Computed values

crystal  space group  case  method  remark  result  lab value
ordered Ga₀.₈Al₀.₂As  R3m  -  r2SCAN+rVV10  doubtful: it includes the strain energy of another functional's geometry  formation energy -0.46 eV/atom  -
Na3Sb  Pmm2  on the lattice of Ag3Sb  DFT (LDA)  -  density of states within about 0.2 eV of the Fermi level 0.261 states/eV per atom; mean Fermi velocity 7.440 10⁵ m/s  -
TiO2  P63/mmc  -  CHGNet 0.3.0+D3(BJ) (machine-learned potential)  -  volume 24.6 Å³/atom  TiO2 (P42/mnm): volume = 10.39 Å³/atom (diffraction)
ZrMoCN  P-3m1  biaxial ε_∥ = -1.5%, (0001) plane  DFT-PBEsol  -  volume 11.1 Å³/atom  -
ordered NaMg₀.₅Hg₀.₅  P6₃/mmc  -  PET-MAD-S 1.6 (machine-learned potential)  -  lowest optical phonon at the zone centre (negative if imaginary) 33.20 cm⁻¹  -
NaGa4  I4/mmm  -3.6% biaxial strain in the (001) plane  DFT-PBE  without LO-TO splitting  highest zone-center phonon 236 cm-1  -
ordered PtGe₀.₅Si₀.₅  P4/mmm  under an applied pressure of 8 GPa  DFT-PBE  -  density of states within about 0.2 eV of the Fermi level 0.480 states/eV per atom; mean Fermi velocity 6.645 10⁵ m/s  -
CrTiHfN3  P3m1  +2.4% uniaxial strain along [0001]  r2SCAN+rVV10  -  magnetic moment 0.00 μB/atom  -